Task: estimate the SevenNet-l3i5 (machine-learned potential) result for CaPbNb2O6 [P4mm].
Answer: volume 13.5 Å³/atom

Q: What does GGA-PBE give for CuCd2GaSe4 [I-42m]?
A: The lattice constant a is 5.908 Å, the lattice constant c is 11.97 Å, the density is 5.356 g/cm³ and the mean distance to the nearest neighbour is 2.521 Å.

Task: estimate the rev-vdW-DF2 result for SnGe2Si2 [R3m] (external pressure of 1 GPa).
Answer: volume 24.5 Å³/atom

When Fe (Im-3m) is measured, the saturation moment per atom is 2.22 μB (magnetization).
Q: What does PW91 give for Fe [Fm-3m] (remark: doubtful)?
A: The net magnetic moment is 0.52 μB/atom.

Task: estimate the GLLB-SC result for CdZn3O4 [Cm] ([100] axis strained uniaxially by +2%).
Answer: hole mass (harmonic mean over directions) 0.615 m_e

As measured, GeTe (R3m) has a shear modulus of 23.4 GPa (ultrasonic pulse-echo time of flight) and a Poisson's ratio of 0.27 (resonant ultrasound spectroscopy at room temperature). As measured, GeTe (rhombohedral, R3m) has a Young's modulus of 58.5 GPa (ceramic, 300 K, derived from ultrasonic sound velocities), a longitudinal speed of sound of 3.384 km/s (ceramic, 300 K, ultrasonic flaw detector) and a transverse speed of sound of 1.959 km/s (ceramic, 300 K, ultrasonic flaw detector).
Q: What does PET-OMAD-S (machine-learned potential) give for cubic GeTe [Fm-3m]?
A: The shear modulus (Hill average) is 31.52 GPa, the Young's modulus (Hill average) is 78.92 GPa, the energy relative to the R3m structure is 4.64 meV/atom, the Poisson's ratio (Hill average) is 0.252, the longitudinal speed of sound in a polycrystal is 3.829 km/s and the transverse speed of sound in a polycrystal is 2.206 km/s.

Q: What does GGA-PBEsol give for RbLiS [P63/mmc]?
A: The elastic constant C33 is 44.02 GPa, the elastic constant C44 is 17.89 GPa, the Poisson's ratio (Hill average) is 0.220, the longitudinal speed of sound in a polycrystal is 4.360 km/s, the transverse speed of sound in a polycrystal is 2.612 km/s and the elastic Debye temperature is 296.0 K.

Task: estimate the GGA-PBE result for η-W3Mn3C.
Answer: volume 12.3 Å³/atom